YMn6AlSi5 (yttrium manganese aluminum silicide) (P4mm) / r2SCAN / V/N: 13.7 A^3/atom
VOF (P-6m2) / PBE / V/N: 12.2 A^3/atom
Ba2Cl2Cu3O4 (I4/mmm) / r2SCAN / V/N: 19.4 A^3/atom [expt.: volume = 19.10 Å³/atom (diffraction)]
lead bismuth oxybromide (Cmcm) / r2SCAN+rVV10 / V/N: 20.3 A^3/atom
Li3RuO4 (P2/c) / PBE / V/N: 9.2 A^3/atom [expt.: volume = 8.96 Å³/atom (293 K, diffraction)]
Cs2MnCrO4 (cesium manganese chromium oxide) (I-4) / r2SCAN+rVV10 / V/N: 18.3 A^3/atom
BaBi2F8 (P1) / PBE / V/N: 16.2 A^3/atom
LiGaS2 (P3121) / vdW-DF3-opt2 / V/N: 19.4 A^3/atom [expt.: LiGaS2 (Pna21): volume = 19.90 Å³/atom (diffraction)]
B5CSc2Ti2 (P-3m1) / r2SCAN / V/N: 10.3 A^3/atom
Sr2LaTa3O11 (Immm) / r2SCAN / V/N: 14.3 A^3/atom [expt.: volume = 13.71 Å³/atom (diffraction)]
MnScTiO4 (C2/m) / r2SCAN+U / V/N: 12.0 A^3/atom
scheelite-type YVO4 (I41/a) / r2SCAN / V/N: 11.8 A^3/atom [expt.: YVO4 (I41/amd): volume = 13.28 Å³/atom (diffraction)]
Ca2BiVO6 (calcium bismuth vanadium oxide) (Cmc2_1) / PBE / V/N: 15.2 A^3/atom
F3MnO3Ta (R3) / r2SCAN+U / V/N: 12.4 A^3/atom
NiBeB2 (Amm2) / PBE / V/N: 7.8 A^3/atom
GdCuSn (P63mc) / r2SCAN / V/N: 21.9 A^3/atom
Hf2Ti3Ni2Os3 (Pmma) / r2SCAN / V/N: 15.2 A^3/atom
LiCaVO4 (lithium calcium vanadium oxide) (Cmcm) / r2SCAN+U / V/N: 12.7 A^3/atom
LaPS (P2_1/m) / PBE / V/N: 23.3 A^3/atom
ScSiB (P63/mmc), no spin / r2SCAN / V/N: 13.1 A^3/atom
NbCl4 (C2/m) / PBE / V/N: 31.6 A^3/atom
cesium tetrathiotungstate (Ama2) / r2SCAN+rVV10 / V/N: 36.0 A^3/atom [expt.: Cs2WS4 (Pnma): volume = 33.20 Å³/atom (170 K, diffraction)]
SnNbF7 (P21/m) / r2SCAN / V/N: 13.8 A^3/atom
Li2ThSe3 (lithium thorium selenide) (R-3) / rev-vdW-DF2 / V/N: 23.9 A^3/atom